DFT results

formula  space group  case  lab value  functional  remark  result
CdMgZn₂Se₄  P3m1  -  -  PBEsol  -  ρ 4.893 g cm⁻³; mean nearest-neighbour distance 2.484 Å; lattice parameter along the a axis 4.108 Å; cell length c 13.54 Å; average nearest-neighbor distance around Se (CN = 4) 2.526 Å
ordered CoS₀.₅Se₀.₅  P-6m2  -  -  PBE  -  ρ 7.012 g cm⁻³; mean nearest-neighbour distance 2.372 Å; lattice parameter along the a axis 3.467 Å; cell length c 5.208 Å; average nearest-neighbor distance around Co (CN = 8) 2.442 Å
GaAlSbAs  Pm  1/1 SL  -  PBE  -  ρ 4.545 g cm⁻³; mean nearest-neighbour distance 2.560 Å; lattice parameter along the a axis 7.329 Å; cell length b 4.232 Å; cell length c 7.331 Å; β (conventional cell) 109.5 deg
Zr₂S₂SeTe  Cm  -  -  r2SCAN+D3(BJ)  -  ρ 4.878 g cm⁻³; mean nearest-neighbour distance 2.638 Å; lattice parameter along the a axis 25.96 Å; cell length b 3.748 Å; cell length c 6.526 Å; β (conventional cell) 103.7 deg
Cs₂CdPbBr₆  P4/mmm  1/1 SL  -  r2SCAN  -  ρ 4.634 g cm⁻³; mean nearest-neighbour distance 3.039 Å; lattice parameter along the a axis 5.801 Å; cell length c 11.34 Å; average nearest-neighbor distance around Pb (CN = 6) 2.932 Å; average nearest-neighbor distance around Cd (CN = 6) 2.825 Å
CuNiMnIn  P4/nmm  1 + 1 superlattice  -  PBEsol  -  ρ 8.859 g cm⁻³; mean nearest-neighbour distance 2.588 Å; lattice parameter along the a axis 4.175 Å; cell length c 6.280 Å; average nearest-neighbor distance around Ni (CN = 8) 2.580 Å; average nearest-neighbor distance around Cu (CN = 8) 2.645 Å
MnNiSTe  P3m1  -  -  PBE  doubtful  ρ 6.427 g cm⁻³; mean nearest-neighbour distance 2.536 Å; lattice parameter along the a axis 3.718 Å; cell length c 5.898 Å; average nearest-neighbor distance around S (CN = 6) 2.511 Å
Zn₂C₂Co₃Ni₃  R-3m  1/1 SL  -  PBE  -  ρ 7.995 g cm⁻³; mean nearest-neighbour distance 2.027 Å; lattice parameter along the a axis 5.306 Å; cell length c 12.97 Å; average nearest-neighbor distance around Ni (CN = 2) 1.890 Å; average nearest-neighbor distance around Co (CN = 2) 1.860 Å
ordered ZnTe₀.₅S₀.₅  Cm  -  -  r2SCAN  -  ρ 5.055 g cm⁻³; mean nearest-neighbour distance 2.426 Å; lattice parameter along the a axis 15.08 Å; cell length b 4.076 Å; cell length c 7.011 Å; β (conventional cell) 117.7 deg
ZrTiSe4  P-3m1  2 + 2 superlattice  -  PBE+D3(BJ)  -  ρ 5.637 g cm⁻³; mean nearest-neighbour distance 2.617 Å; lattice parameter along the a axis 3.614 Å; cell length c 23.70 Å; average nearest-neighbor distance around Zr (CN = 6) 2.665 Å; average nearest-neighbor distance around Ti (CN = 6) 2.570 Å
ScVGaAs  Pmn21  -  -  PBEsol  -  ρ 6.195 g cm⁻³; mean nearest-neighbour distance 2.557 Å; lattice parameter along the a axis 3.722 Å; cell length b 6.712 Å; cell length c 5.161 Å; average nearest-neighbor distance around Ga (CN = 10) 2.719 Å
WNbMo₂  Fm-3m  -  -  PBE  -  ρ 11.90 g cm⁻³; mean nearest-neighbour distance 2.769 Å; lattice parameter along the a axis 6.395 Å; average nearest-neighbor distance around W (CN = 8) 2.769 Å
rhombohedral Ni₃Se₂  R32  -  density 7.287 g/cm³ (rhombohedral, X-ray density), a = 6.015, c = 7.286 Å (diffraction)  PBEsol  -  ρ 7.638 g cm⁻³; mean nearest-neighbour distance 2.338 Å; lattice parameter along the a axis 5.942 Å; cell length c 7.126 Å; average nearest-neighbor distance around Se (CN = 6) 2.352 Å
AgCu₃Ni₂Al₂  Pmm2  -  -  r2SCAN  -  ρ 7.829 g cm⁻³; mean nearest-neighbour distance 2.532 Å; lattice parameter along the a axis 3.705 Å; cell length b 3.720 Å; cell length c 7.232 Å; average nearest-neighbor distance around Al (CN = 12) 2.604 Å
HfZrTaNbS₈  Pm  2/2 SL  -  PBE+D3(BJ)  -  ρ 5.592 g cm⁻³; mean nearest-neighbour distance 2.484 Å; lattice parameter along the a axis 6.010 Å; cell length b 3.447 Å; cell length c 22.93 Å; β (conventional cell) 90.16 deg
Li2AgSb  F-43m  -  a = 6.583 Å (diffraction)  r2SCAN  -  ρ 5.622 g cm⁻³; mean nearest-neighbour distance 2.859 Å; lattice parameter along the a axis 6.602 Å; average nearest-neighbor distance around Sb (CN = 8) 2.859 Å
Mg₂CdAsP  P-4m2  4/4 SL  -  PBEsol  -  ρ 4.360 g cm⁻³; mean nearest-neighbour distance 2.642 Å; lattice parameter along the a axis 3.837 Å; cell length c 27.62 Å; average nearest-neighbor distance around As (CN = 7) 2.743 Å; average nearest-neighbor distance around P (CN = 7) 2.702 Å